Simulation summary

PBEsol gives Br substituting for Cl in Tl2ReCl6 in Fm-3m (1 in 24) (remark: not the ground state) a theoretical widest band gap in the vicinity of the Fermi level of 0.562 eV and a theoretical HOMO-LUMO energy gap ΔE$_{HL}$ of 0.562 eV. r²SCAN0 gives a neutral O vacancy (site 4 of 6) in KZnB3O6 in P-1 (44-atom cell) a theoretical widest band gap in the vicinity of the Fermi level of 6.142 eV and a theoretical HOMO-LUMO energy gap ΔE$_{HL}$ of 6.142 eV. HSE06 predicts that a neutral gallium-site vacancy ($\mathrm{V_{Ga}}$) in Ga$_3$Pb$_3$Ge$_2$SbO$_{14}$ in P321 (46-atom supercell) has a theoretical widest band gap in the vicinity of the Fermi level of 2.077 eV, a theoretical HOMO-LUMO energy gap ΔE$_{HL}$ of 1.092 eV, a net μ$_{spin}$ per cell of 1 μB and a maximum site-projected spin moment of 0.233 μB. evGW@r²SCAN predicts that α-PbO in P4/nmm has a theoretical widest band gap in the vicinity of the Fermi level of 1.741 eV and a theoretical HOMO-LUMO energy gap ΔE$_{HL}$ of 1.741 eV. As measured, PbO (P4/nmm) has a band gap of 1.9 eV (tetragonal, indirect). r²SCAN0 gives TaSr$_7$O$_8$ in I4/mmm (distant dopant pair) (remark: doubtful: the moment doesn't fit the electron count, so bands are partly filled on this k-mesh) a theoretical widest band gap in the vicinity of the Fermi level of 2.852 eV, a theoretical HOMO-LUMO energy gap ΔE$_{HL}$ of 0.000 eV, a net μ$_{spin}$ per cell of 1 μB and a maximum site-projected spin moment of 0.481 μB. DD-r²SCANH gives skippenite (Bi$_2$Se$_2$Te) a theoretical widest band gap in the vicinity of the Fermi level of 1.202 eV and a theoretical HOMO-LUMO energy gap ΔE$_{HL}$ of 1.202 eV. In experiments on Bi2Se2Te (alloy, R-3m), the band gap is 0.25 eV (ARPES at 10-80 K). DD-r²SCANH predicts that pyroxene-type GaBiO$_3$ has a theoretical widest band gap in the vicinity of the Fermi level of 3.828 eV and a theoretical HOMO-LUMO energy gap ΔE$_{HL}$ of 3.828 eV. mTASK gives zinc-blende CdS in F-43m a theoretical widest band gap in the vicinity of the Fermi level of 2.908 eV and a theoretical HOMO-LUMO energy gap ΔE$_{HL}$ of 2.908 eV. When it is measured, the band gap is 2.4 eV (zincblende, 300 K, direct). LAK gives Zn$_3$Mg$_4$O$_7$ in R3 a theoretical widest band gap in the vicinity of the Fermi level of 3.562 eV and a theoretical HOMO-LUMO energy gap ΔE$_{HL}$ of 3.562 eV. HSE06 predicts that a neutral interstitial hydrogen atom ($\mathrm{H_{i}}$) in Au$_3$NiKC$_6$N$_6$ in P312 (34-atom supercell) has a theoretical widest band gap in the vicinity of the Fermi level of 1.014 eV, a theoretical HOMO-LUMO energy gap ΔE$_{HL}$ of 0.666 eV, a net μ$_{spin}$ per cell of 3 μB and a maximum site-projected spin moment of 1.721 μB. HSE06 gives Te substituting for S (site 2 of 3) in wurtzite-stannite Cu2HgGeS4 in Pmn21 (1 in 16) a theoretical widest band gap in the vicinity of the Fermi level of 1.050 eV and a theoretical HOMO-LUMO energy gap ΔE$_{HL}$ of 1.050 eV. In the lab, undoped Cu2HgGeS4 (high-temperature orthorhombic, Pmn21) shows a band gap of 1.6 eV. PBEsol gives chromium replacing zinc ($\mathrm{Cr_{Zn}}$) in V$_2$ZnO$_6$ in C2 (1 out of 4) (remark: doubtful: this method may have relaxed the cell to another structure than the given one) a theoretical widest band gap in the vicinity of the Fermi level of 1.235 eV and a theoretical HOMO-LUMO energy gap ΔE$_{HL}$ of 0.046 eV. Experimentally, undoped V2ZnO6 (C2/m) has a band gap of 2.09 eV (powder, diffuse reflectance). HSE06 predicts that bismuth replacing selenium ($\mathrm{Bi_{Se}}$) (site 2 of 2) in Sc$_2$BaSe$_4$O$_{12}$ in P$\bar{1}$ (1 out of 8) has a theoretical widest band gap in the vicinity of the Fermi level of 4.393 eV, a theoretical HOMO-LUMO energy gap ΔE$_{HL}$ of 1.236 eV, a net μ$_{spin}$ per cell of 1 μB and a maximum site-projected spin moment of 0.363 μB. CAM-B3LYP predicts that Zn substituting for Li (site 2 of 2) in Li2CaHfF8 in I-4 (1 in 4) has a theoretical widest band gap in the vicinity of the Fermi level of 6.100 eV, a theoretical HOMO-LUMO energy gap ΔE$_{HL}$ of 4.397 eV, a net μ$_{spin}$ per cell of 1 μB and a maximum site-projected spin moment of 0.443 μB. HSE06 predicts that In$_2$LaKCl$_6$ in R3 has a theoretical widest band gap in the vicinity of the Fermi level of 4.333 eV and a theoretical HOMO-LUMO energy gap ΔE$_{HL}$ of 4.333 eV. HSE06 gives Pt$_3$Rb$_2$S$_4$ in Fmmm a theoretical widest band gap in the vicinity of the Fermi level of 2.478 eV and a theoretical HOMO-LUMO energy gap ΔE$_{HL}$ of 2.478 eV. HISS+SOC predicts that Sb$_2$SnSe$_5$ in P1 has a theoretical widest band gap in the vicinity of the Fermi level of 2.398 eV and a theoretical HOMO-LUMO energy gap ΔE$_{HL}$ of 2.398 eV. r²SCAN+D3(BJ) gives Zn$_3$Hg$_5$Te$_8$ in P1 a theoretical widest band gap in the vicinity of the Fermi level of 0.213 eV and a theoretical HOMO-LUMO energy gap ΔE$_{HL}$ of 0.213 eV. LDA gives iodine replacing bromine ($\mathrm{I_{Br}}$) in InSb$_2$O$_4$Br in P4/mmm (1 out of 4) a theoretical widest band gap in the vicinity of the Fermi level of 0.841 eV and a theoretical HOMO-LUMO energy gap ΔE$_{HL}$ of 0.841 eV. HSE12s predicts that AuNa$_2$Rb$_3$Sb$_2$ in R$\bar{3}$m has a theoretical widest band gap in the vicinity of the Fermi level of 1.327 eV and a theoretical HOMO-LUMO energy gap ΔE$_{HL}$ of 1.327 eV. RS-DDH gives AcSrO$_2$I in I4mm a theoretical widest band gap in the vicinity of the Fermi level of 5.074 eV and a theoretical HOMO-LUMO energy gap ΔE$_{HL}$ of 5.074 eV. WC predicts that silver replacing magnesium ($\mathrm{Ag_{Mg}}$) (next to 5 S and 1 Se) in Pb$_4$Mg$_4$S$_7$Se in C2/m (1 out of 8) has a theoretical widest band gap in the vicinity of the Fermi level of 0.715 eV and a theoretical HOMO-LUMO energy gap ΔE$_{HL}$ of 0.000 eV. r²SCAN0 gives S substituting for O in Li2CuO2 in C2/m (1 in 12) (remark: doubtful) a theoretical widest band gap in the vicinity of the Fermi level of 3.678 eV. Hartree-Fock predicts that tantalum replacing aluminum ($\mathrm{Ta_{Al}}$) in monoclinic NbAlO$_4$ (1 out of 6) (remark: doubtful) has a theoretical widest band gap in the vicinity of the Fermi level of 10.07 eV.